DFT results

formula, symmetry, case, method, remark, result, measured
CaGa2P2, P6_3/mmc, "+2.4% equibiaxial strain in (0001), other strain components zero", DFT-PBE, -, ⟨d_NN⟩ 2.588 Å; shortest Ca–X distance (X in the first shell) 2.971 Å; longest Ca bond length in the first coordination shell 2.971 Å, -
rutile SnO2, P4_2/mnm, -1.5% isotropic strain within the (001) plane, PET-OMat-S (machine-learned potential), -, average volume per atom 12.4 Å^3/atom, unstrained SnO2 (P42/mnm): volume = 11.92 Å³/atom (diffraction)
Zr2CN, C2/m, -, DFT (LDA), -, ΔH_f -1.75 eV/atom, -
Eu2ZnAl3, R-3m, -, DFT (LDA), -, maximum local spin moment 6.679 Bohr magnetons, -
HfTiS4, P-3m1, +2% isotropic strain within the (0001) plane, optB88-vdW, -, average volume per atom 21.5 Å^3/atom, -
Ba2HfO4, I4/mmm, -, GW (G₀W₀@PBEsol), -, theoretical min. direct gap 5.092 eV, -
HfSnS4, -, nanosheet, DFT-PBE, -, electron affinity (EA) 6.26 eV, -
MnP-type PdSi, -, +1.6% isotropic strain within the (010) plane, DFT-PBEsol, -, average volume per atom 14.7 Å^3/atom, unstrained PdSi (Pnma): volume = 14.65 Å³/atom (diffraction)
BaCaTi2O6, I-42m, +3.6% isotropic strain within the (100) plane, rigid-ion Morse (force field), doubtful, strain-induced change in total energy 32.10 meV/atom; mean in-plane stress (negative in compression) 11.11 GPa, -
Ga4Se3S, P3m1, -, PBEsol+D3, -, theoretical band gap 0.87 eV, -
HfSiC2, P6_3mc, -, DFT-r2SCAN, -, theoretical min. direct gap 1.385 eV, -
TaNbO4, Cmmm, at a pressure of 20 GPa, DFT-r2SCAN, -, unit-cell edge length a 6.857 Å; lattice parameter b 6.866 Å; c 2.814 Å; calculated density 8.469 g/cm³; ⟨d_NN⟩ 1.960 Å; shortest Nb–X distance (X in the first shell) 1.970 Å, -
L10 MnPd, -, -, DFT-PBE, not the ground state, total magnetic moment per atom 2.22 Bohr magnetons per atom, -
CuBiTe2, Pnma, -, MACE-MPA-0 (machine-learned potential), without LO-TO splitting, highest Γ-point phonon frequency 153 cm-1, -
Nb3Rh, Pm-3n, -0.8% isotropic strain within the (001) plane, PET-OMAD-S (machine-learned potential), -, strain-induced change in total energy 2.360 meV/atom; mean in-plane stress (negative in compression) -2.895 GPa, -
YPt3, Pm-3m, fixed ScPt3 cell, DFT-PBE, -, mean density of states in a window of roughly ±0.2 eV centred on E_F 0.617 states/eV per atom; Fermi-surface average of v_F 4.350 10⁵ m/s, -
MgAg2, P6_3/mmc, -, DFT-r2SCAN, doubtful: it includes the strain energy of another functional's geometry, ΔE relative to Fd-3m -4.41 meV/atom, -
Sr2TiRuO6, P4/mmm, -3% uniaxial strain along [100], DFT-PBE, -, mean density of states in a window of roughly ±0.2 eV centred on E_F 0.409 states/eV per atom; strain-induced change in total energy 8.573 meV/atom; applied uniaxial stress (σ > 0 for tension) -7.135 GPa, -
SbCl3, R-3, at a pressure of 1 GPa, rev-vdW-DF2, -, electron effective mass 1.18 m0, -
MoP, P-6m2, -1% biaxial strain in the (0001) plane, DFT-PBE, -, unit-cell edge length a 3.211 Å; c 3.216 Å; calculated density 7.340 g/cm³; ⟨d_NN⟩ 2.454 Å; shortest Mo–X distance (X in the first shell) 2.454 Å; longest Mo bond length in the first coordination shell 2.454 Å, "unstrained MoP (P-6m2): density = 7.34 g/cm³; unstrained MoP (WC type, hexagonal, P-6m2): a = 3.23, c = 3.207 Å"
SnO, P6_3mc, -, r2SCAN+rVV10, doubtful: it includes the strain energy of another functional's geometry, ΔH_f -0.88 eV/atom, "SnO (tetragonal, P4/nmm): formation enthalpy = -286 kJ/mol"
Ni5Li4Ga, P4/m, -, DFT-r2SCAN, -, ΔH_f 0.04 eV/atom, -
MnCdC2O6, R-3, on the lattice of MnFeC2O6, optB88-vdW+U, -, maximum local spin moment 4.585 Bohr magnetons, -
orthorhombic PtSi, Pnma, -1.2% biaxial strain in the (001) plane, TPSS, -, mean density of states in a window of roughly ±0.2 eV centred on E_F 0.250 states/eV per atom, -
MgFBr, P6_3/mmc, -1.2% uniaxial deformation along [1-100], LAK, -, hole eff. mass (directional harmonic avg.) 1.585 m0; strain-induced change in total energy 0.075 meV/atom; applied uniaxial stress (σ > 0 for tension) -0.030 GPa, -
Mg2SnSiN4, Aem2, -, PET-OMat-S+D3(BJ) (machine-learned potential), -, shear modulus (VRH average) 75.67 GPa; E_VRH 193.1 GPa; maximum phonon frequency at Γ (simulation cell) 895.6 cm-1; energy relative to the I-4 ordering 38.60 meV/atom, -
MgZnO2, P-4m2, under +5.4% shear between [100] and [001], HSE06@PBE, -, theoretical band gap 3.78 eV, Mg0.5Zn0.5O (alloy): band gap = 4.5 eV (film)
Cu2PdSn, P21/m, +0.5% biaxial strain in the (001) plane, TPSS, -, mean density of states in a window of roughly ±0.2 eV centred on E_F 0.353 states/eV per atom, -
Sc3InN4, P-43m, +1% isotropic strain within the (111) plane, rev-vdW-DF2, -, electron effective mass 0.32 m0, -
Sc2InGa3N6, Pm, "+2% equibiaxial strain in (001), other strain components zero", DFT-PBEsol, -, theoretical band gap 0.24 eV, -
In2AsSb, P3m1, "+3% equibiaxial strain in (0001), other strain components zero", SevenNet-l3i5 (machine-learned potential), -, strain-induced change in total energy 16.92 meV/atom; mean in-plane stress (negative in compression) 2.575 GPa, -
Hf4S7Se, R3m, -, PET-OMat-S (machine-learned potential), -, average volume per atom 23.6 Å^3/atom, -